Calculated properties

Crystal & Symmetry & Case & Theory & Calculated band-gap energy [eV] & measured \\
\hline
zinc-blende GaSb & F-43m, #216 & +1% (001) biaxial strain & M06-SX & 0.88 & unstrained GaSb (F-43m): band gap = 0.8 eV (80 K, optical absorption edge) \\
SrCu & R-3m, #166 & [0001] axis strained uniaxially by -3% & WC & 0.00 & - \\
ZrVCu2Ge4 & P4mm & on the lattice of NbVCu2Ge4 & HSE12 & 0.00 & - \\
ZrRu6Si4 & P-6m2, #187 & - & PBEsol+DMFT & 0.00 & - \\
InGa3Te2S2 & P3m1 & +2.25% shear strain between [1-100] and [11-20] & HSE06+D3(BJ) & 0.59 & - \\
Hf2WPd & P4/mmm, #123 & [110] axis strained uniaxially by +3% & TPSS & 0.00 & - \\
Be2ZnCdSe4 & I-4, #82 & - & DFT (LDA) & 2.20 & - \\
Sn3Ge4S3Se4 & R3m, #160 & - & DFT (LDA) & 0.00 & - \\